DFT results

| Formula | Space group | Case | Method | Average volume per atom [Å^3/atom] | experiment |
|---|---|---|---|---|---|
| lutetium orthoaluminate | No. 161 | +1.6% biaxial strain in the (0001) plane | PET-MAD-S 1.6 (machine-learned potential) | 10 | - |
| sodium acid fluoride | No. 166 | - | DFT-PBEsol | 12 | volume = 11.98 Å³/atom (diffraction) |
| Pd2Si | Pnnm | - | PET-MAD-S 1.6 (machine-learned potential) | 15 | Pd2Si (P-62m): volume = 13.94 Å³/atom (diffraction) |
| ordered SnS1.75Te0.25 | No. 156 | - | r2SCAN+D3(BJ) | 24 | - |
| Rb4SnPtBr12 | No. 164 | - | DFT-PBEsol | 34 | - |
| AgLiNb2O6 | No. 146 | - | optB88-vdW | 12 | - |
| HfSiC2 | No. 160 | +1.5% biaxial strain in the (0001) plane | DFT-PBEsol | 13 | - |
| TaNbC2 | P-6m2 | - | DFT-PBEsol | 13 | - |
| Na2PtO2 | No. 71 | +1.5% uniaxial strain along [001] | rev-vdW-DF2 | 14 | unstrained Na2PtO2 (Immm): volume = 13.71 Å³/atom (diffraction) |
| ordered Hf0.5Zr0.5O2 | No. 59 | -0.5% uniaxial strain along [100] | DFT-PBE | 11 | - |
| Sn3Sb2 | No. 224 | - | PET-OMat-S (machine-learned potential) | 36 | - |
| ordered Hf0.25Zr0.75O2 | No. 25 | - | MACE-MPA-0+D3(BJ) (machine-learned potential) | 13 | - |